SnGe₂Si₄ (C2, no. 5), substitutional boron impurity at the silicon site (site 2 of 8), 1 out of 16 by HSE06 => theoretical maximum gap around the Fermi energy 0.224 eV, theoretical gap between the highest occupied and lowest unoccupied levels 0.000 eV
strontium scandium oxide Sr₃Sc₄O₉ (R3, no. 146), substitutional potassium impurity at the strontium site (site 3 of 3), 1 out of 6 by HSE06 => theoretical maximum gap around the Fermi energy 4.181 eV, theoretical gap between the highest occupied and lowest unoccupied levels 0.000 eV, net magnetic moment of the simulation cell (spin only) 1 μB, maximum local spin moment 0.276 μB
Mg3CdS4 (P-43m), Ga substituting for Cd, 1 in 8 by r2SCAN+D3(BJ)-ATM => theoretical maximum gap around the Fermi energy 2.702 eV, theoretical gap between the highest occupied and lowest unoccupied levels 0.090 eV
SrBaNCl (R3m, no. 160), neutral oxygen interstitial, 28-site supercell by DD-r2SCANH => theoretical maximum gap around the Fermi energy 3.133 eV, theoretical gap between the highest occupied and lowest unoccupied levels 3.133 eV
scandium indium gallium nitride ScIn₄GaN₆ (Cm, no. 8) by r2SCAN => theoretical maximum gap around the Fermi energy 0.902 eV, theoretical gap between the highest occupied and lowest unoccupied levels 0.902 eV
Al₇P₄Sb₃ (R3, no. 146), neutral aluminum vacancy defect (site 1 of 3), 42-site supercell by LDA => theoretical maximum gap around the Fermi energy 1.008 eV, theoretical gap between the highest occupied and lowest unoccupied levels 0.000 eV
chalcopyrite magnesium silicon phosphide, substitutional nickel impurity at the magnesium site, 1 out of 8 by LDA (remark: doubtful) => theoretical maximum gap around the Fermi energy 0.606 eV [experiment: undoped MgSiP2 (chalcopyrite, I-42d): band gap 2.03 eV]
CsAgO (I4/mmm), Pb substituting for Ag, 1 in 12 by SCAN+rVV10 => theoretical maximum gap around the Fermi energy 1.174 eV, theoretical gap between the highest occupied and lowest unoccupied levels 0.480 eV
SrTa4O11 (P6322), Sb substituting for Ta (site 1 of 2), 1 in 8 by HSE06 => theoretical maximum gap around the Fermi energy 5.149 eV, theoretical gap between the highest occupied and lowest unoccupied levels 5.149 eV
Ga₅In₃P₂As₆ (P1, no. 1), substitutional beryllium impurity at the gallium site (site 1 of 5), 1 out of 10 by HSE06 => theoretical maximum gap around the Fermi energy 0.912 eV, theoretical gap between the highest occupied and lowest unoccupied levels 0.000 eV
beryllium mercury sulfide BeHg₃S₄ (I-42m, no. 121), substitutional cadmium impurity at the mercury site (site 1 of 2), 1 out of 24 by r2SCAN => theoretical maximum gap around the Fermi energy 0.835 eV, theoretical gap between the highest occupied and lowest unoccupied levels 0.835 eV
SnPt₃SeS₇ (P1, no. 1), substitutional nitrogen impurity at the sulfur site (site 2 of 7), 1 out of 28 by HSE06+D3(BJ) => theoretical maximum gap around the Fermi energy 1.412 eV, theoretical gap between the highest occupied and lowest unoccupied levels 1.412 eV, net magnetic moment of the simulation cell (spin only) 1 μB, maximum local spin moment 0.748 μB
rubidium magnesium chromium fluoride RbMgCrF₆ (P312, no. 149) by HSE06 => theoretical maximum gap around the Fermi energy 5.952 eV, theoretical gap between the highest occupied and lowest unoccupied levels 5.952 eV, maximum local spin moment 2.586 μB
Tl₃SCl (C2/m, no. 12) by HSE06 => theoretical maximum gap around the Fermi energy 0.621 eV, theoretical gap between the highest occupied and lowest unoccupied levels 0.621 eV
zirconium tin selenide Zr₄SnSe₁₀, neutral selenium vacancy defect (site 4 of 5) in a sheet, 30-site supercell by r2SCAN => theoretical maximum gap around the Fermi energy 0.881 eV, theoretical gap between the highest occupied and lowest unoccupied levels 0.881 eV
tin sesquisulfide, two-dimensional (2D) nanosheet by HSE06 => theoretical maximum gap around the Fermi energy 1.751 eV, theoretical gap between the highest occupied and lowest unoccupied levels 1.751 eV
Cd₃Mg₂STe₄ (Cm, no. 8) by LDA => theoretical maximum gap around the Fermi energy 0.725 eV, theoretical gap between the highest occupied and lowest unoccupied levels 0.725 eV
KNbO3 (Amm2), Ta substituting for Nb, 1 in 8 by DD-RSH-CAM => theoretical maximum gap around the Fermi energy 4.438 eV, theoretical gap between the highest occupied and lowest unoccupied levels 4.438 eV
lithium iron bromide Li₂FeBr₄ (Cmmm, no. 65) by HISS => theoretical maximum gap around the Fermi energy 4.940 eV, theoretical gap between the highest occupied and lowest unoccupied levels 4.940 eV, maximum local spin moment 3.723 μB
ordered CdSe₀.₇₅Te₀.₂₅ (Amm2, no. 38) by HISS => theoretical maximum gap around the Fermi energy 1.510 eV, theoretical gap between the highest occupied and lowest unoccupied levels 1.510 eV
Na3BS3 (C2/c), P substituting for S (site 2 of 2), 1 in 12 by HSE06 => theoretical maximum gap around the Fermi energy 1.789 eV, theoretical gap between the highest occupied and lowest unoccupied levels 1.789 eV, net magnetic moment of the simulation cell (spin only) 1 μB, maximum local spin moment 0.267 μB
ordered In₀.₂₅Al₀.₇₅P (R3m, no. 160), substitutional thallium impurity at the indium site, 1 out of 4 by DD-r2SCANH => theoretical maximum gap around the Fermi energy 1.964 eV, theoretical gap between the highest occupied and lowest unoccupied levels 1.964 eV
NiWO4 (P2/c), Sb substituting for Ni, 1 in 4 by AK13 (remark: not the ground state) => theoretical maximum gap around the Fermi energy 0.983 eV, theoretical gap between the highest occupied and lowest unoccupied levels 0.000 eV [experiment: undoped NiWO4 (wolframite, P2/c): band gap 2.97 eV]
Bi₂Sb₄Se₄Te₅ (P1, no. 1) by B1WC => theoretical maximum gap around the Fermi energy 0.541 eV, theoretical gap between the highest occupied and lowest unoccupied levels 0.541 eV
BiTaO4 (Pnc2), Sb substituting for Bi, 1 in 4 by PBEsol => theoretical maximum gap around the Fermi energy 2.747 eV, theoretical gap between the highest occupied and lowest unoccupied levels 2.747 eV [experiment: undoped BiTaO4 (P-1): band gap 3.06 eV (powder, UV-vis diffuse reflectance)]
chromium titanium oxide Cr₂TiO₄ (C2/c, no. 15), neutral titanium-on-chromium antisite, 28-site supercell by HSE06 => theoretical maximum gap around the Fermi energy 1.619 eV, theoretical gap between the highest occupied and lowest unoccupied levels 1.619 eV, net magnetic moment of the simulation cell (spin only) 2 μB, maximum local spin moment 3.173 μB
NiBa₃N₂O (P4/mmm, no. 123) by r2SCAN50 => theoretical maximum gap around the Fermi energy 3.976 eV, theoretical gap between the highest occupied and lowest unoccupied levels 3.976 eV, maximum local spin moment 1.472 μB
AuLa₂LiO₂Se₂ (P-4m2, no. 115), neutral selenium-on-gold antisite, 32-site supercell by WC (remark: doubtful: the cells may differ in a second way, such as a distortion that only some of them made, so their differences needn't come from the stated change) => theoretical maximum gap around the Fermi energy 1.558 eV, theoretical gap between the highest occupied and lowest unoccupied levels 0.178 eV
scandium tungsten oxide Sc₆WO₁₂ (R-3, no. 148) by PBEsol => theoretical maximum gap around the Fermi energy 3.166 eV, theoretical gap between the highest occupied and lowest unoccupied levels 3.166 eV
GaAl3P3As (Amm2), neutral P-on-Ga antisite, 32-atom cell by LAK => theoretical maximum gap around the Fermi energy 1.110 eV, theoretical gap between the highest occupied and lowest unoccupied levels 0.159 eV
tetragonal rutile tin dioxide, substitutional germanium impurity at the oxygen site, 1 out of 16 by r2SCAN => theoretical maximum gap around the Fermi energy 1.305 eV, theoretical gap between the highest occupied and lowest unoccupied levels 0.113 eV [experiment: undoped SnO2 (rutile, P42/mnm): band gap 3.62 eV (298 K)]
Cd4Zn2Se5Te (Cm) by HSE06 => theoretical maximum gap around the Fermi energy 1.564 eV, theoretical gap between the highest occupied and lowest unoccupied levels 1.564 eV